{"formula": "trigonal La1 O6 Sb1 Sn1", "sg": "P-31m, No. 162", "xc": "PBEsol", "volume [Å³/atom]": 14.4}
{"formula": "BaSnO3", "sg": "R-3", "xc": "PBEsol", "volume [Å³/atom]": 16.0, "experiment": "BaSnO3 (Pm-3m): volume = 13.87 Å³/atom (diffraction)"}
{"formula": "tetragonal N2 O1 Zr2", "sg": "I4/mmm, No. 139", "xc": "PBEsol", "volume [Å³/atom]": 17.5}
{"formula": "orthorhombic Hg1 Te4 Zn3", "sg": "Pmm2, No. 25", "xc": "PBEsol", "volume [Å³/atom]": 29.3}
{"formula": "monoclinic Br4 Cs2 I1 Tl3", "sg": "Cm, No. 8", "xc": "PET-MAD-S 1.6+D3(BJ) (machine-learned potential)", "volume [Å³/atom]": 41.9}
{"formula": "LiNaPb2Br4Cl2", "sg": "P1", "xc": "PET-OMat-S+D3(BJ) (machine-learned potential)", "volume [Å³/atom]": 29.1}
{"formula": "rock-salt tin(II) selenide", "sg": "Fm-3m, No. 225", "xc": "r2SCAN", "volume [Å³/atom]": 27.2, "experiment": "volume = 27.27 Å³/atom (diffraction)"}
{"formula": "orthorhombic Hf4 S1 Se1", "sg": "Amm2, No. 38", "xc": "PET-OMat-S (machine-learned potential)", "volume [Å³/atom]": 20.3}
{"formula": "AgPdZnSi2", "sg": "C2", "xc": "HSE06", "volume [Å³/atom]": 16.9}
{"formula": "monoclinic Ag2 O14 S1 Se3 Ta2", "sg": "Pm, No. 6", "xc": "r2SCAN+D3(BJ)", "volume [Å³/atom]": 13.7}
{"formula": "monoclinic Co5 Mg2 Ru3 Zr6", "sg": "Pm, No. 6", "xc": "MACE-MPA-0 (machine-learned potential)", "volume [Å³/atom]": 16.1}
{"formula": "triclinic Ba4 In2 Se3 Te5", "sg": "P1, No. 1", "xc": "PET-OMAD-S (machine-learned potential)", "volume [Å³/atom]": 34.3}
{"formula": "CrSiTe3", "sg": "R-3", "xc": "PET-OMat-S+D3(BJ) (machine-learned potential)", "volume [Å³/atom]": 25.9}
{"formula": "orthorhombic rubidium metavanadate", "sg": "Pbcm, No. 57", "xc": "PET-OMAD-S (machine-learned potential)", "volume [Å³/atom]": 17.1, "experiment": "volume = 17.18 Å³/atom (diffraction)"}
{"formula": "monoclinic Cd4 Mg1 S3 Te2", "sg": "Cm, No. 8", "xc": "SevenNet-0 (machine-learned potential)", "volume [Å³/atom]": 29.3}
{"formula": "Na2TeF6", "sg": "P312", "xc": "LDA", "volume [Å³/atom]": 13.9}
{"formula": "trigonal Cr1 Mo2 N4 Ru1", "sg": "P3m1, No. 156", "xc": "r2SCAN+rVV10", "volume [Å³/atom]": 9.4}
{"formula": "Zr5TiTa2N2", "sg": "I4/mmm", "xc": "SevenNet-l3i5 (machine-learned potential)", "volume [Å³/atom]": 18.2}
{"formula": "orthorhombic Ba1 Se1 Sr3 Te3", "sg": "Amm2, No. 38", "xc": "HSE06", "volume [Å³/atom]": 37.3}
{"formula": "Au3InSb2", "sg": "I4/mmm", "xc": "PBEsol", "volume [Å³/atom]": 22.5}
{"formula": "CoNi5Zn6", "sg": "Cmmm", "xc": "PET-OMat-S (machine-learned potential)", "volume [Å³/atom]": 12.0}
{"formula": "tetragonal Fe1 In1 Zr2", "sg": "P4/mmm, No. 123", "xc": "MACE-MPA-0 (machine-learned potential)", "volume [Å³/atom]": 19.3}
{"formula": "rhombohedral lanthanum yttriate", "sg": "R-3, No. 148", "xc": "MACE-MPA-0 (machine-learned potential)", "volume [Å³/atom]": 16.4}
{"formula": "SrCaPd2P2", "sg": "Pmm2", "xc": "r2SCAN+SOC", "volume [Å³/atom]": 21.0}